crystal; symmetry; system; functional; remark; electron affinity [eV]; experiment
Sn2AsBr; Pmn21; sheet, 2 layers; LDA; -; 5.01; -
chalcopyrite lithium gallium ditelluride; I-42d; (110) surface plane, 4.5 Å thick film; PBE; -; 3.74; -
Pb₃SSeTe; P3m1; (11-20) surface plane, 6.5 Å thick film; r2SCAN; -; 3.94; -
SiGeO4; Cmmm; (100) surface, 12.3 Å film; PBE0@PBE; -; 4.78; -
Sc₂In₂AlN₅; Imm2; (010) surface plane, 6.9 Å thick film; PBE; -; 3.28; -
Sr₂HfTiO₆; I4/m; (100) surface plane, 5.6 Å thick film; PBEsol; -; 1.78; -
elemental antimony (Sb); -; (11-20) film, ca. 11 Å thick, outermost antimony exchanged for arsenic; HSEsol; doubtful: the k-points may have missed a band edge, or a crossing of bands; 4.79; -
WSSe; Cm; sheet, 2 layers; LDA; doubtful; 4.13; -
ordered HgSe₀.₅Te₀.₅; R3m; (11-20) surface plane, 11.2 Å thick film; PBE; -; 4.62; -
HgSnCO; R3m; (11-20) surface plane, 10.9 Å thick film; r2SCAN; -; 4.94; -
4H-carborundum; -; (10-10) surface plane, film thickness: 8.0 Å, termination: H; HSE03; -; 2.00; -
ordered Ge₀.₇₅Si₀.₂₅; R-3m; (10-11) surface plane, film thickness: 10.3 Å, termination: H; PBEsol; -; 3.69; -
Pb5S4Te; C2/m; (100) surface, 12.4 Å film; PBE; -; 3.76; -
bulk Janus 3R-MoSSe; -; sheet, 3-layer; HSE06; doubtful; 3.46; -
tetragonal tin(II) oxide; -; sheet, 2-layer; PBE+D3(BJ); -; 3.48; SnO (P4/nmm): electron affinity = 3.8 eV (printed film about 4 nm thick, UPS)
WMoSe4; Pmma; sheet, 1 layer; PBE; -; 3.65; -
Al2PAs; R3m; (11-20) surface, 11.9 Å film; TPSS; -; 4.36; -
wurtzite InAs; P63mc; (10-10) surface, 7.5 Å film; PBEsol; -; 4.12; InAs (phase not stated): electron affinity = 4.9 eV (vacuum-cleaved surface)
ordered Mg₀.₅Zn₀.₅Se; P6₃mc; (10-10) surface plane, 7.2 Å thick film; PBE+D3(BJ); -; 3.98; -
wurtzite zinc monoxide; -; (10-10) surface plane, 11.4 Å thick film; PBE+D3; -; 4.91; electron affinity = 4.6 eV ((10-10) face)
ZnSnN2; Pca21; (100) surface, 5.9 Å film; PBE; -; 4.61; -
Mg₄Zn₃O₇; C2/m; (001) surface plane, 13.4 Å thick film; r2SCAN; -; 3.27; -
HfSe2; -; sheet, under +1% of biaxial strain in its plane; PBEsol; -; 5.01; -
PbO; P4/nmm; sheet, 3 layers; LDA; -; 3.04; -